CoPtNi2(100) surface (#139), 9.0 Å thick by optB88-vdW -> near-Fermi-level density of states (DOS, window half-width ≈ 0.2 eV) 1.380 states/eV per atom, spin polarisation in the vicinity of the Fermi level -73.84 %, largest on-site spin moment 1.921 Bohr magnetons
Na2CrO4 (sodium chromate(VI)) (#121) by r²SCAN+rVV10 -> atomic volume 17 Å³/atom; vs experimental value: Na2CrO4 (Cmcm): volume = 13.84 Å³/atom (diffraction)
Ti3MnPd4 (#123) by DFT-HSE06 -> calculated E_gap 0.0 eV
Hf3BSe3 (P21/m), (010) surface, 3.6 Å film by DFT-r2SCAN (remark: doubtful) -> work function Φ 4.2 eV
LiNbSO (#12) by SOGGA (remark: doubtful: it includes the strain energy of another functional's geometry) -> E_form -1.8 eV atom⁻¹
Sc2IrO6(001) surface (#136), 18.7 Å thick by DFT-HSE06 -> work function Φ 4.0 eV
SrPdZnSn2, (100)-oriented slab, around 9 Å in thickness, indices relative to the ordered structure's axes, outermost Pd exchanged for Au by DFT (LDA) -> near-Fermi-level density of states (DOS, window half-width ≈ 0.2 eV) 0.464 states/eV per atom
Cs2PtSSe (#44) by SevenNet-0 (machine-learned potential) -> compression modulus 30 GPa